In3 Pd7 in C2/m, neutral palladium-site vacancy (VPd) (site 2 of 4), calculated in a cell of 30 atoms / DFT (PBEsol) (remark: doubtful: it relaxed to a cell whose proportions differ from the given one's by over 8%) / density of states within about 0.4 eV of the Fermi level 0.361 states/eV per atom
Bi2 In3 La1 in C2/c / r2SCAN+SOC / density of states within about 0.4 eV of the Fermi level 0.526 states/eV per atom
In1 Y2 Zn1 in Fm-3m, neutral yttrium-site vacancy (VY), calculated in a cell of 32 atoms / MVS / density of states within about 0.4 eV of the Fermi level 0.572 states/eV per atom
Cr3Si-type Nb3Rh, tantalum-on-niobium substitution (TaNb), substitution level 1/24 / N12 / density of states within about 0.4 eV of the Fermi level 0.928 states/eV per atom
Au1 Pd1 Sc2 in P4/mmm, zirconium-on-scandium substitution (ZrSc), substitution level 1/16 / HSE12s / density of states within about 0.4 eV of the Fermi level 0.545 states/eV per atom
Nb1 Ru4 Ti3 in P4/mmm / DFT (PBEsol) / density of states within about 0.4 eV of the Fermi level 0.597 states/eV per atom
Al1 Au2 Sc1 in Fm-3m, gallium-on-aluminum substitution (GaAl), substitution level 1/8 / DFT (r2SCAN) / density of states within about 0.4 eV of the Fermi level 0.391 states/eV per atom
As1 Sc2 Sn1 in R-3m, neutral scandium-on-arsenic antisite defect (ScAs), calculated in a cell of 28 atoms / DFT (PBEsol) / density of states within about 0.4 eV of the Fermi level 0.679 states/eV per atom
Ir5 P1 Zr1 in P4/mmm, neutral phosphorus-site vacancy (VP), calculated in a cell of 28 atoms / TASK / density of states within about 0.4 eV of the Fermi level 0.724 states/eV per atom
rhombohedral LaFeO3 / DFT (PBEsol) / density of states within about 0.4 eV of the Fermi level 0.557 states/eV per atom / spin polarisation near the Fermi level -62.97 % / largest spin moment on one atom 2.592 μB [measured: LaFeO3 (orthorhombic perovskite, Pnma): ordered moment 4.6 μB (for Fe)]
C15 Laves phase TaV2, scandium-on-vanadium substitution (Sc_V), substitution level 1/16 / hybrid DFT (HSE06) / density of states within about 0.4 eV of the Fermi level 0.985 states/eV per atom
Ga1 Pd3 in P63/mmc / DFT (r2SCAN) / density of states within about 0.4 eV of the Fermi level 0.763 states/eV per atom / elastic constant C11 196.5 GPa / elastic constant C12 175.1 GPa / elastic constant C13 141.7 GPa / elastic constant C33 267.1 GPa / elastic constant C44 -6.17 GPa
Ge2 Si1 Ti3 Zr3 in P31m, neutral germanium-site vacancy (VGe), calculated in a cell of 27 atoms / DFT (r2SCAN) / density of states within about 0.4 eV of the Fermi level 0.665 states/eV per atom
W5Mo3 in Pmm2, neutral W vacancy (site 1 of 5), 32-atom cell / DFT (PBEsol) / density of states within about 0.4 eV of the Fermi level 0.550 states/eV per atom
SrRuIr2Ga4 in R-3m, Au substituting for Ru, 1 in 4 / DFT (r2SCAN) / density of states within about 0.4 eV of the Fermi level 0.348 states/eV per atom
Au3 Ga1 In1 Sn1 in P21/m, neutral gold-site vacancy (VAu) (next to 3 Au, 3 Ga, 3 In and 1 Sn), calculated in a cell of 24 atoms / optB86b-vdW / density of states within about 0.4 eV of the Fermi level 0.361 states/eV per atom
C7 Mo3 Nb2 W2 in P3m1, silver-on-molybdenum substitution (AgMo) (site 2 of 3), 16.7% Ag doping / r2SCAN+SOC / density of states within about 0.4 eV of the Fermi level 0.333 states/eV per atom
Pt2 S2 Se4 Zr1 in P3m1, arsenic-on-sulfur substitution (AsS) (next to 3 Pt), 12.5% As doping / r2SCAN+D3(BJ) / density of states within about 0.4 eV of the Fermi level 0.137 states/eV per atom
Ba1 Cd2 in Imma, lanthanum-on-barium substitution (LaBa), substitution level 1/8 / DFT (PBEsol) / density of states within about 0.4 eV of the Fermi level 0.784 states/eV per atom
Ga1 Ir2 Mg2 in P4/mbm / hybrid DFT (HSE06) / density of states within about 0.4 eV of the Fermi level 0.166 states/eV per atom
Ba2Mg6In in C2/m / rev-vdW-DF2 / density of states within about 0.4 eV of the Fermi level 0.646 states/eV per atom
Ir2 Mn1 V1 in P4/mmm, neutral iridium-site vacancy (v_Ir), calculated in a cell of 32 atoms / r2SCAN+rVV10 (remark: doubtful) / density of states within about 0.4 eV of the Fermi level 0.817 states/eV per atom / spin polarisation near the Fermi level -30.53 % / net spin moment of the cell 17.38 μB / largest spin moment on one atom 3.365 μB
fluorite-type AuIn2, titanium-on-gold substitution (TiAu), substitution level 1/8 / HISS / density of states within about 0.4 eV of the Fermi level 0.352 states/eV per atom
Ga2 Pd9 Ta1 in P4/mmm, mercury-on-gallium substitution (HgGa), substitution level 1/8 / vdW-DF2 / density of states within about 0.4 eV of the Fermi level 0.496 states/eV per atom